First-principles data

## Ba$_{2}$YZrO$_{6}$ (barium yttrium zirconium oxide) (C2/m, no. 12), (001)-plane biaxial strain: +2.4%
r2SCAN results
DOS within ~0.2 eV of E$_{F}$: 0.970 states/eV per atom
strain-induced change in total energy: 10.67 meV/atom
avg. in-plane stress (+ = tension): 4.528 GPa

## ordered BiSbSe$_{0.5}$S$_{0.5}$Te$_{2}$ (P2/m, no. 10)
r²SCAN+D3(BJ) results
ρ$_{calc}$: 6.782 g cm⁻³
⟨d$_{NN}$⟩: 2.975 Å
lattice constant a: 7.328 Å
length of lattice vector b: 4.227 Å
unit-cell parameter c: 10.44 Å
lattice parameter β (conventional cell): 103.6 °

## D1a WNi$_{4}$
MACE-MPA-0 (machine-learned potential) results
cell volume per atom: 11.8 Å3/atom
observed: volume 11.67 Å³/atom (diffraction)

## KGeAs (R3m, no. 160)
r²SCAN+D3(BJ) results
calculated lowest direct bandgap: 0.767 eV

## ordered In$_{2}$S$_{0.5}$Se$_{1.5}$Te (R3m, no. 160)
HISS results
calculated energy band gap: 0.00 eV

## RbRhSe$_{2}$ (rubidium rhodium selenide) (R-3m, no. 166)
PBEsol results
stiffness matrix element C13: 36.45 GPa
stiffness matrix element C33: 72.70 GPa
stiffness matrix element C44: 30.50 GPa
Hill-averaged Poisson ratio: 0.275
v$_{L}$ (polycrystal): 4.031 km/s
shear sound speed (polycrystalline): 2.247 km/s

## TaVCN (P63mc)
r²SCAN+SOC results
ΔE$_{f}$: -0.93 eV per atom

## Hf2ZrRh (P4/mmm), +0.8% uniaxial strain along [110]
r²SCAN+SOC results
DOS within ~0.2 eV of E$_{F}$: 0.881 states/eV per atom
average electron speed at the Fermi level: 3.451 10⁵ m/s
strain-induced change in total energy: 0.559 meV/atom
uniaxial normal stress (compression negative): 1.050 GPa

## CaSiGeO$_{5}$ (C2/c, no. 15)
MACE-MPA-0+D3(BJ) (machine-learned potential) results
Hill shear modulus: 66.67 GPa
isotropic Young's modulus in the Voigt–Reuss–Hill (VRH) scheme: 173.6 GPa
ω$_{max}$(Γ) of the simulation cell: 949.5 cm-1
mixing energy relative to CaGe$_{2}$O$_{5}$ and CaSi$_{2}$O$_{5}$ in the C2/c structure: -32.37 meV/atom
Hill-averaged Poisson ratio: 0.302
v$_{L}$ (polycrystal): 7.506 km/s

## intermetallic WNiCu$_{2}$ (P4mm, no. 99)
HISS results
remark: without LO-TO splitting
top zone-centre optical mode: 266 cm-1

## intermetallic Ti$_{5}$Co (Cmmm, no. 65)
r2SCAN results
ΔE$_{f}$: -0.08 eV per atom

## ScCuSi (scandium copper silicide) (P6$_{3}$/mmc, no. 194), (0001)-plane biaxial strain: -1.6%
rSCAN results
DOS within ~0.2 eV of E$_{F}$: 0.415 states/eV per atom
strain-induced change in total energy: 6.579 meV/atom
avg. in-plane stress (+ = tension): -3.939 GPa